According to LAK, NiCo2Si6 in Immm has a D(E) averaged from about 0.2 eV below to about 0.2 eV above EF of 0.221 states/eV per atom.
According to DFT (PBE), NiFe in C2/m (+1.5% uniaxial strain along [010]) has a D(E) averaged from about 0.2 eV below to about 0.2 eV above EF of 0.939 states/eV per atom, an average electron speed at the Fermi level of 2.725 10⁵ m/s, a spin polarization around the Fermi energy of -64.67 %, a max. atomic spin moment ms of 2.641 Bohr magnetons, an energy difference ΔE with respect to the unstrained lattice of 1.848 meV per atom and a uniaxial stress (tension positive) of 3.420 GPa. Experiment gives unstrained Fe0.5Ni0.5 (alloy, Fm-3m) an ordered moment of 2.6 μB (for Fe, neutron diffraction and magnetometry).
According to DFT-LDA, ordered CdS0.5Se0.5 in P4/mmm (at 4 GPa) has a D(E) averaged from about 0.2 eV below to about 0.2 eV above EF of 0.155 states/eV per atom and an average electron speed at the Fermi level of 4.075 10⁵ m/s.
According to WC, Al2O2Se in I4/mmm has a D(E) averaged from about 0.2 eV below to about 0.2 eV above EF of 0.138 states/eV per atom.
At the DFT (PBEsol) level, Li2AgHF2 in P-3m1 (+3% biaxial strain in the (0001) plane) (remark: doubtful) shows a D(E) averaged from about 0.2 eV below to about 0.2 eV above EF of 0.062 states/eV per atom.
According to r2SCAN meta-GGA, rutile-type IrO2 (+1% uniaxial strain along [001]) has a D(E) averaged from about 0.2 eV below to about 0.2 eV above EF of 0.473 states/eV per atom, an energy difference ΔE with respect to the unstrained lattice of 1.764 meV per atom and a uniaxial stress (tension positive) of 5.340 GPa.
According to MS2, InGaNSb in Pmc21 (+2% uniaxial strain along [001]) has a D(E) averaged from about 0.2 eV below to about 0.2 eV above EF of 0.117 states/eV per atom.
At the DFT (PBE) level, CdCrSe2 in R3m (+1% uniaxial strain along [11-20]) shows a D(E) averaged from about 0.2 eV below to about 0.2 eV above EF of 0.519 states/eV per atom, an average electron speed at the Fermi level of 3.044 10⁵ m/s, a spin polarization around the Fermi energy of 100 % and a max. atomic spin moment ms of 3.964 Bohr magnetons.
According to DFT (PBE), CuFCl in F-43m has a D(E) averaged from about 0.2 eV below to about 0.2 eV above EF of 1.420 states/eV per atom, an average electron speed at the Fermi level of 0.799 10⁵ m/s, a spin polarization around the Fermi energy of -99.01 % and a max. atomic spin moment ms of 0.566 Bohr magnetons.
According to DFT (PBEsol), Nb in Im-3m (+1.5% biaxial strain in the (001) plane, other dimensions held) has a D(E) averaged from about 0.2 eV below to about 0.2 eV above EF of 1.524 states/eV per atom, an average electron speed at the Fermi level of 5.547 10⁵ m/s, an energy difference ΔE with respect to the unstrained lattice of 9.813 meV per atom and a mean in-plane stress (negative in compression) of 5.604 GPa.
At the PW91 level, HfSi3C2Ge2 in P3m1 (at 8 GPa) shows a D(E) averaged from about 0.2 eV below to about 0.2 eV above EF of 0.253 states/eV per atom.
According to DFT (PBE), MgCuO2 in P-6m2 has a D(E) averaged from about 0.2 eV below to about 0.2 eV above EF of 0.468 states/eV per atom and an average electron speed at the Fermi level of 2.853 10⁵ m/s.
At the DFT (PBEsol) level, AgNi2Sn in Pmm2 (remark: doubtful) shows a D(E) averaged from about 0.2 eV below to about 0.2 eV above EF of 0.596 states/eV per atom.
According to DFT (PBE), δ-NbNi3 (+1.5% biaxial strain in the (001) plane) has a D(E) averaged from about 0.2 eV below to about 0.2 eV above EF of 0.667 states/eV per atom.
According to DFT (PBE), Sn2NTe in Pmm2 has a D(E) averaged from about 0.2 eV below to about 0.2 eV above EF of 0.383 states/eV per atom.
According to r2SCAN meta-GGA, NbMoS4 in P-6m2 has a D(E) averaged from about 0.2 eV below to about 0.2 eV above EF of 0.422 states/eV per atom.
According to PBE+D3(BJ), Li2Ga2SSe3 in P3m1 (remark: doubtful) has a D(E) averaged from about 0.2 eV below to about 0.2 eV above EF of 0.135 states/eV per atom.
According to vdW-DF-C09, ZrWN in Cm (on the lattice of TiWN) has a D(E) averaged from about 0.2 eV below to about 0.2 eV above EF of 0.299 states/eV per atom.
According to r2SCAN meta-GGA, V3MoO6 in R3 (+0.8% biaxial strain in the (0001) plane) (remark: doubtful) has a D(E) averaged from about 0.2 eV below to about 0.2 eV above EF of 0.466 states/eV per atom, a spin polarization around the Fermi energy of 96.83 %, a max. atomic spin moment ms of 1.942 Bohr magnetons, an energy difference ΔE with respect to the unstrained lattice of 0.624 meV per atom and a mean in-plane stress (negative in compression) of 1.732 GPa.
At the r2SCAN meta-GGA level, NbMoCr2N2 in P4mm (remark: doubtful: the average over energy may be far from the value at the Fermi level itself, and can even change the other way) shows a D(E) averaged from about 0.2 eV below to about 0.2 eV above EF of 0.386 states/eV per atom.
At the rSCAN level, Sn in Ia-3 shows a D(E) averaged from about 0.2 eV below to about 0.2 eV above EF of 0.220 states/eV per atom.
According to DFT (PBEsol), MoSi2C3 in P3m1 has a D(E) averaged from about 0.2 eV below to about 0.2 eV above EF of 0.240 states/eV per atom.
According to DFT (PBEsol), MoWO5 in I4mm has a D(E) averaged from about 0.2 eV below to about 0.2 eV above EF of 0.398 states/eV per atom.
At the DFT-LDA level, TaMo2CrN4 in P3m1 (at 9 GPa) (remark: doubtful) shows a D(E) averaged from about 0.2 eV below to about 0.2 eV above EF of 0.371 states/eV per atom.
At the r2SCAN meta-GGA level, ordered In0.5Al0.5Sb in Cm (+0.5% biaxial strain in the (100) plane) shows a D(E) averaged from about 0.2 eV below to about 0.2 eV above EF of 0.408 states/eV per atom.
According to DFT-LDA, RuNiSi4 in R-3m (at 8 GPa) has a D(E) averaged from about 0.2 eV below to about 0.2 eV above EF of 0.334 states/eV per atom.
At the r2SCAN meta-GGA level, Re3B in Cmcm (-1% uniaxial strain along [100]) shows a D(E) averaged from about 0.2 eV below to about 0.2 eV above EF of 0.511 states/eV per atom, an energy difference ΔE with respect to the unstrained lattice of 1.708 meV per atom and a uniaxial stress (tension positive) of -4.734 GPa.
According to DFT (PBE), LaFeNi4 in P-6m2 (+2.25% biaxial strain in the (0001) plane) has a D(E) averaged from about 0.2 eV below to about 0.2 eV above EF of 0.933 states/eV per atom, a spin polarization around the Fermi energy of -54.82 % and a max. atomic spin moment ms of 2.632 Bohr magnetons. Measurements on unstrained LaFeNi4 (alloy, P6/mmm) find an ordered moment of 2.11 μB (for Fe, 20 K, neutron powder diffraction).
According to DFT-LDA, TiPtAl2 in Fm-3m has a D(E) averaged from about 0.2 eV below to about 0.2 eV above EF of 0.888 states/eV per atom, an average electron speed at the Fermi level of 2.445 10⁵ m/s, a spin polarization around the Fermi energy of 41.53 % and a max. atomic spin moment ms of 1.341 Bohr magnetons.
At the MS2 level, Fe3Pt in Pm-3m (remark: doubtful) shows a D(E) averaged from about 0.2 eV below to about 0.2 eV above EF of 1.272 states/eV per atom and an average electron speed at the Fermi level of 3.564 10⁵ m/s.
According to DFT (PBE), a 2D slab of TiSSe (on the lattice of MoSSe) has a D(E) averaged from about 0.2 eV below to about 0.2 eV above EF of 0.374 states/eV per atom.
According to r2SCAN meta-GGA, L12 Pd3Au has a D(E) averaged from about 0.2 eV below to about 0.2 eV above EF of 1.171 states/eV per atom.